{"formula": "Br6TeTl2", "sg": "P4/mnc", "case": "on the r2SCAN+rVV10 structure", "xc": "r2SCANh", "calculated electronic band gap [eV]": 2.69, "experiment": "optical gap 2.06 eV (optical)"}
{"formula": "H4B2O4", "sg": "P21/c", "xc": "r2SCAN+rVV10", "mean atomic volume [Å³ per atom]": 8.4, "experiment": "volume 8.98 Å³/atom (273 K, diffraction)"}